C12H32O22Yb2 (P-1): theory against experiment

Volume
- calculated, r2SCAN+rVV10: 8.44 Å³/atom
- expt.: 8.94 Å³/atom (100 K, diffraction)